compound  space group  case  method  remark  result  experimental value
Al2O2BrCl  Pmm2  -  r²SCAN  -  enthalpy of formation -2.5 eV per atom  -
Cu₂GaTe₃  Imm2  -  r2SCAN+rVV10  -  density 6.16 g/cc; E_hull (compound itself excluded from the hull) -2 meV/atom; cohesive energy of the solid 3.37 eV per atom; DOS at EF 0.42 per eV per atom  -
Cs₂K₂OsO₄  C2/m  -  r²SCAN  -  computed lowest direct bandgap 0.82 eV  -
Sr2C2S  P4/nmm  start: HSE06  G0W0 from HSE06  -  smallest direct quasiparticle gap from G0W0 on top of HSE06 4.89 eV; G0W0 offset of the lowest direct gap above the band gap (HSE06 starting point) 0.73 eV  -
copper(II) tetrachloroaluminate (CuAl₂Cl₈)  P2₁/c  -  r2SCAN+rVV10  the magnetic order is undecided  total magnetic moment per atom 0.1 μB per atom  -
LiPdH  P4/mmm  -  PBE  -  density 6.17 g/cc; E_hull (compound itself excluded from the hull) -23 meV/atom; cohesive energy of the solid 2.94 eV per atom; DOS at EF 0.18 per eV per atom  -
KSc(CO₃)₂  P6̄  -  r2SCANh  -  total magnetic moment per atom 0.0 μB per atom  -
B11 ZrAg  P4/nmm  -  r²SCAN  -  volume per atom 20 A^3/atom  volume = 19.85 Å³/atom (diffraction)
Ba₂TcO₄  Pbam  -  HSE06  -  computed energy band gap 2.5 eV  -
Pt₂In₃  P3̄m1  compare: mixture  BEEF-vdW  -  BEEF-vdW formation energy -0.436 eV per atom; BEEF-vdW ensemble spread in E_form 0.076 eV per atom; ensemble uncertainty of the reaction energy for formation from the competing phases 60 meV/atom; fraction of the ensemble in which it is lower in energy than the mixture of competing phases 40 %  -
Li₅Cu₂O₄(O₂)₄  P2/m  -  PBE  -  total magnetic moment per atom 0.3 μB per atom  -
MgRuB  Fddd  -  r²SCAN  -  B p partial density of states at the Fermi level 0.042 per eV per atom of any kind  -
CaSm₃Be  Pm3̄m  -  PBEsol with Hubbard-I f levels  -  computed Hubbard-I band gap, where it vanishes or is determined by a 4f level 0.0 eV  -
BaSr₂BN₃  P4/mmm  -  r2SCAN+rVV10  -  total magnetic moment per atom 0.0 μB per atom  -
KCuThS₃  Cmcm  -  r²SCAN  -  total magnetic moment per atom 0.0 μB per atom  -
KMnFeF6  Pmmm  -  r2SCAN+rVV10  -  volume per atom 14 A^3/atom  -
EuW₂Si₂N  P4/mmm  -  r²SCAN  -  volume per atom 16 A^3/atom  -
CsNbCl₃  Fd3̄m  -  r2SCAN+rVV10  the magnetic order is undecided  maximum magnetic moment on an individual atom 1.84 Bohr magnetons; saturation magnetization 0.00 T; Fermi-level spin polarization magnitude 0.0 %; ferromagnetic stabilization energy relative to the lowest competing magnetic order -10 meV per magnetic atom  -
NpIr2Ge2  C2/m  -  r²SCAN  -  enthalpy of formation -0.5 eV per atom  -
GeTe  R-3m  -  r2SCAN+rVV10  -  density 5.84 g/cc; cohesive energy of the solid 3.35 eV per atom; DOS at EF 0.034 per eV per atom  GeTe (R3m): density = 6.14 g/cm³, cohesive energy = 589 kJ/mol (heats of formation)
Ba₂TeCl₃  I4/mmm  -  PBE  -  volume per atom 36 A^3/atom  -
Zr₂ReH₆  I4/mmm  -  PBEsol  -  enthalpy of formation -0.4 eV per atom  -
Cs2LiLuF6  Fm-3m  -  r²SCAN  -  enthalpy of formation -3.6 eV per atom  -
BaCoS₂  Pmmn  -  r²SCAN  -  density 4.73 g/cc; E_hull (compound itself excluded from the hull) 60 meV/atom; cohesive energy of the solid 4.58 eV per atom  -
KSiF₅·H₂O  Cm  -  HSE06  -  computed lowest direct bandgap 9.52 eV  -
potassium hexachlorotantalate(V) (KTaCl₆)  I4̄  -  HSE06  -  computed energy band gap 4.0 eV  -
Na₂LiFeF₆  Fm3̄m  -  r2SCAN+U  -  volume per atom 12 A^3/atom  -
LiMnTiO₄  C2/c  -  PBE  -  total magnetic moment per atom 0.0 μB per atom  -
Ba₂Mn₃ZnP₄  C222  -  r²SCAN  -  total magnetic moment per atom 0.5 μB per atom  -
ScNiPdSi3  I4/mmm  -  r²SCAN  -  enthalpy of formation -0.7 eV per atom  -
graţianite (Bi₂MnS₄)  -  -  r2SCAN+rVV10  -  volume per atom 23 A^3/atom  -
Ba3Y2Mn4O11  I4/mmm  -  r²SCAN  -  total magnetic moment per atom 0.0 μB per atom  -